Simulation summary

MgZn3O4 (space group Amm2), -3% uniaxial strain along [010] by HSE06@PBE → calculated smallest direct gap 2.950 eV; vs experiment: Mg0.25Zn0.75O (alloy, wurtzite, P63mc): band gap 3.8 eV (film, 300 K, optical absorption)
C3 Ge1 Si2 (space group P6₃mc, hexagonal), under biaxial strain of -2.4% in the (112̄0) plane by GLLB-SC → calculated smallest direct gap 4.327 eV
N3 Sc2 Y1 (space group P3̄m1, trigonal), +1% [0001] uniaxial strain by DFT-r2SCAN → calculated smallest direct gap 1.145 eV
O8 Ti3 Zr1 (space group Immm, orthorhombic) by GFN1-xTB (tight binding) → calculated smallest direct gap 1.631 eV
In2AlN3 (space group P3m1) by DFT-PBE → calculated smallest direct gap 0.299 eV
Mg4Se3Te (space group P3m1) by DFT-HSE06 → calculated smallest direct gap 2.583 eV
Al1 B1 Ga1 N3 (space group P3m1, trigonal), at a pressure of 1.5 GPa by HSE06@PBE → calculated smallest direct gap 4.637 eV
KSrHfBiO6 (space group F-43m) by HSE06@PBE → calculated smallest direct gap 3.430 eV
Pt1 S2 Se2 Sn1 (space group P2/m, monoclinic) by r²SCAN+D3(BJ) → calculated smallest direct gap 1.395 eV
B1 Ga1 S2 (space group P6̄m2, hexagonal), under biaxial strain of -2.4% in the (0001) plane by HSE06@PBE → calculated smallest direct gap 3.739 eV
Ge9 Si7 (space group Pm, monoclinic), (100) in-plane biaxial strain of +2.4%, no out-of-plane cell relaxation by DFT-PBEsol (remark: doubtful: the gap is so narrow that the bands may be crossed or inverted) → calculated smallest direct gap 0.043 eV
Hf1 O4 Sn1 (space group R3̄m, rhombohedral), at a pressure of 7.5 GPa by DFT (LDA) → calculated smallest direct gap 2.763 eV
Se1 Te1 W1, 2D slab, biaxial in-plane strain ε = +2.4% by DFT-PBEsol → calculated smallest direct gap 1.211 eV
Ca1 O6 Pb1 Sn2 (space group P4/mmm, tetragonal), at a pressure of 20 GPa by HSE06@PBE → calculated smallest direct gap 5.124 eV
Ga1 In1 Se2 (space group P6̄m2, hexagonal), under biaxial strain of +1.6% in the (0001) plane by PBE+D3(BJ) → calculated smallest direct gap 0.182 eV
Cl4 Pb1 Sn1, 2D slab by DFT-PBEsol → calculated smallest direct gap 2.793 eV
Al4 As3 P1 (space group Pmm2, orthorhombic) by GW (G0W0 from PBE) → calculated smallest direct gap 2.045 eV
Cu2InGaO4 (space group P-3m1) by DFT-HSE06 → calculated smallest direct gap 3.070 eV
Al1 Ga4 P5 (space group Cm, monoclinic), (001) in-plane biaxial strain of +2%, no out-of-plane cell relaxation by HSE06@PBE → calculated smallest direct gap 2.231 eV
ceria (CeO₂), (001) in-plane biaxial strain of +1%, no out-of-plane cell relaxation by DFT-HSE06 → calculated smallest direct gap 3.642 eV; vs experiment: unstrained CeO2 (cubic fluorite, Fm-3m): smallest direct gap 3.27 eV (powder, UV-vis absorption)
Al2 Ga1 P3 (space group P3m1, trigonal), (0001) in-plane biaxial strain of -2.4%, no out-of-plane cell relaxation by GW (G0W0 from PBE) → calculated smallest direct gap 3.414 eV
zinc-blende ZnSe by GW (G0W0 from PBE) → calculated smallest direct gap 2.625 eV; vs experiment: band gap 2.58 eV (298 K, direct)
Al3 As2 Sb1 (space group Imm2, orthorhombic) by DFT-HSE06 → calculated smallest direct gap 1.863 eV
Hf1 O8 Sn3 (space group P4̄m2, tetragonal) by GW (G0W0 from PBE) → calculated smallest direct gap 2.603 eV